Simulation summary

Formula, Symmetry, System, experiment, Method, Remark, Result
HfNi2Sb, P63/mmc, -, -, PBEsol, -, mean atomic volume 15 Å³/atom
CrB-type NiB, -, "(001) face, thickness t = 7.4 Å", -, PBEsol, -, vacuum work function 5.3 eV
Ge2Sc2Te5, Cm, -, -, PET-MAD-S 1.6 (machine-learned potential), -, mean atomic volume 29 Å³/atom
R8 Ge, R-3, "(11-20) surface, 7.5 Å film, hydrogen-capped", -, PET-OMAD-S (machine-learned potential), -, excess energy per unit surface area vs. the bulk and free H2 molecules 0.437 J/m2
SnSi3, Cm, -, -, PBE, -, mean atomic volume 24 Å³/atom
TaTi3N4, P-3m1, "neutral Ta vacancy, 32-atom supercell, elemental reference states", -, optB88-vdW, doubtful: it includes the strain energy of another functional's geometry, formation energy 2.3 eV
In5Ga2AlSb8, Amm2, -, -, PBE, -, theoretical electronic gap between occupied and empty levels 0.000 eV
MgGeNSb, P3m1, "neutral Ge vacancy, 36-atom supercell, elemental reference states", -, LDA, doubtful: it includes the strain energy of another functional's geometry, formation energy 1.8 eV
CuO, P42/mmc, "(101) face, thickness t = 5.0 Å", CuO (C2/c): work function = 5.34 eV (photoemission), LDA+U, -, vacuum work function 5.8 eV
body-centered cubic V, -, "(110) face, thickness t = 8.4 Å", V (Im-3m): work function = 4.3 eV, PBE, -, vacuum work function 4.8 eV
2H-LiNbS2, -, "(11-20) face, thickness t = 6.7 Å", -, HSE06@PBE, -, EA 3.5 eV
Zr3Si, P42/n, -, -, PBEsol, -, mean atomic volume 20 Å³/atom
In2AsSb, P3m1, "(11-20) face, thickness t = 8.9 Å", -, AM05, -, valence band maximum below the vacuum level 4.8 eV
TiMoN2, P-6m2, -, -, PBE, -, DOS within ~0.2 eV of E_F 0.335 states/eV per atom; average electron speed at the Fermi level 2.104 10⁵ m/s
w-BN, P63mc, "(11-20) face, thickness t = 6.4 Å", "BN (hexagonal layered, P63/mmc): smallest direct gap = 6.36 eV (film, 300 K, photocurrent excitation spectroscopy)", HSE03, -, theoretical minimum direct energy gap 5.193 eV
HfZrO4, P21, "(001) face, thickness t = 10.4 Å", -, WC, -, theoretical minimum direct energy gap 3.481 eV